Computed values

According to hybrid DFT (HSE06), rhombohedral CdMn2ZrO6 [R3] has a crystal density of 5.895 g/cm^3, an average nearest-neighbor distance of 1.978 Å, a unit cell dimension a of 5.268 Å, a lattice parameter c of 14.40 Å and an average distance from the Zr site to its 6 nearest neighbors of 2.100 Å.
At the DFT (LDA) level, tetragonal CuFeSe2 [P-4m2] (cell parameters taken from MnFeSe2) shows a theoretical electronic band gap of 0.0 eV.
At the DFT (PBEsol) level, C54 TiGe2 [Fddd] (-1.5% [001] uniaxial strain) shows an atomic volume of 15 Å^3/atom. When unstrained TiGe2 (Fddd) is measured, the volume is 15.97 Å³/atom (diffraction).
According to LDA (VWN), orthorhombic CsTe [Pbam] has a theoretical electronic band gap of 0.9 eV.
At the hybrid DFT (HSE06) level, hexagonal ZrSiC2 [P63mc] (biaxial ε_∥ = -2.25%, (0001) plane) shows a unit cell dimension a of 3.228 Å, a lattice parameter c of 11.33 Å, a crystal density of 4.655 g/cm^3, an average nearest-neighbor distance of 1.957 Å, a shortest C–X distance (X in the first shell) of 1.894 Å and a maximum first-shell bond length around carbon of 2.093 Å.
According to DFT (LDA), orthorhombic Ru2AuAl3 [Cmmm] (remark: doubtful: it includes the strain energy of another functional's geometry) has an E_f of -0.7 eV per atom.
At the DFT (PBEsol) level, tetragonal ZrTiZn2Cu2In2 [P-4m2] shows a bulk resistivity at room temperature of 35 μΩ cm.
At the rVV10 level, trigonal As2Se3 [P-3m1] (biaxial ε_∥ = +1.6%, (0001) plane) shows an energy difference ΔE with respect to the unstrained lattice of 4.105 meV/atom and an average of the two in-plane principal stresses (tension taken as positive) of 1.630 GPa.
At the hybrid DFT (HSE06) level, tetragonal ZnGa2SiAs4 [I-42m] shows a theoretical E_g (direct) of 1.615 eV.
According to PET-OMat-S (machine-learned potential), NaHS [Cmcm] has an atomic volume of 17 Å^3/atom.
According to r²SCAN+rVV10, trigonal SnSe [P3m1] (biaxial ε_∥ = -1.2%, (0001) plane) has an electronic density of states near the Fermi level (within about 0.2 eV) of 0.041 states/eV per atom, an energy difference ΔE with respect to the unstrained lattice of 1.591 meV/atom and an average of the two in-plane principal stresses (tension taken as positive) of -0.713 GPa.
At the DFT (LDA) level, monoclinic GaAl3P3Sb [Cm] (remark: doubtful: the gap is so narrow that the bands may be inverted) shows a directionally averaged hole effective mass (harmonic mean) of 0.291 m₀.
According to hybrid DFT (HSE06), VCuPd2 [P4/mmm] has an electronic density of states near the Fermi level (within about 0.4 eV) of 0.626 states/eV per atom and a maximum zone-centre vibrational frequency of the computational cell of 263.3 cm-1.
According to DFT (r2SCAN), rhombohedral Hf2VMo2 [R-3m] has a lowest zone-center optical phonon frequency (negative if imaginary) of 118.5 cm-1.
At the DFT (PBEsol) level, cubic AgAlSn [F-43m] shows an electronic density of states near the Fermi level (within about 0.2 eV) of 0.331 states/eV per atom, a mean Fermi velocity ⟨v_F⟩ of 11.02 10⁵ m/s, a VRH shear modulus G of 13.84 GPa, an E_VRH of 39.08 GPa, an elastic stiffness coefficient c11 of 86.35 GPa and an elastic stiffness coefficient c12 of 67.77 GPa.
According to r²SCAN+rVV10, orthorhombic V2Pt [Fmmm] (cell parameters taken from V2Ni) has an electronic density of states near the Fermi level (within about 0.2 eV) of 0.846 states/eV per atom and a mean Fermi velocity ⟨v_F⟩ of 3.853 10⁵ m/s.
According to GAM, Ni4W [I4/m] has an E_f of 0.0 eV per atom.
At the DFT (r2SCAN) level, orthorhombic InPb [Fddd] shows an electronic density of states near the Fermi level (within about 0.4 eV) of 0.481 states/eV per atom.
According to PET-OMat-S (machine-learned potential), orthorhombic Pt3Au6Zn2Hg [Cmm2] has an E_f of -0.1 eV per atom.
At the r²SCAN+D3(BJ) level, monoclinic W3MoS4O4 [Pm] shows a lowest zone-center optical phonon frequency (negative if imaginary) of 19.07 cm-1.
According to DFT (LDA), tetragonal Ta3NbCr8 [P-4m2] (remark: doubtful: it includes the strain energy of another functional's geometry) has an E_f of -0.1 eV per atom.
According to EAM (force field), cubic Mo3Ni [Pm-3n] has a bulk modulus of 199 GPa.
According to DFT (r2SCAN), cubic VFeCoGa [F-43m] (remark: doubtful) has an atomic volume of 12 Å^3/atom.
At the TM level, tetragonal LiGaS2 [P-4m2] (remark: doubtful) shows a directionally averaged hole effective mass (harmonic mean) of 0.675 m₀.